Computed values

stannite-type Cu2ZnSnS4 was studied in DFT-HSE06, where its computed min. direct gap equals 1.317 eV.
Within DFT-r2SCAN, β-cristobalite SiO2 (I-42d) is found to have a computed min. direct gap of 6.556 eV. Experiment gives SiO2 (P42/mnm) an optical gap of 8.75 eV (single crystal, 290 K, optical absorption threshold).
HfZrO4 (Pc) was studied in HSE06@PBE, where its computed min. direct gap equals 6.221 eV.
Within DFT-HSE06, Cd4ZnHgS6 (P1) is found to have a computed min. direct gap of 1.917 eV.
Within DFT-r2SCAN, ZnGa2O4 (Cmcm) is found to have a computed min. direct gap of 2.667 eV.
Pb2BeSTe2 (I4/mmm) (P = 4.5 GPa) was studied in MS-PBEl, where its computed min. direct gap equals 1.250 eV.
Ba2YAgO4 (P4/mmm) was studied in mBJ, where its computed min. direct gap equals 3.231 eV.
CsBi4Te6 (C2/m) (+2% (100) biaxial strain, out-of-plane dimension fixed) was studied in HSEsol, where its computed min. direct gap equals 0.843 eV. When unstrained CsBi4Te6 (C2/m) is measured, the band gap is 0.1 eV (approximate value).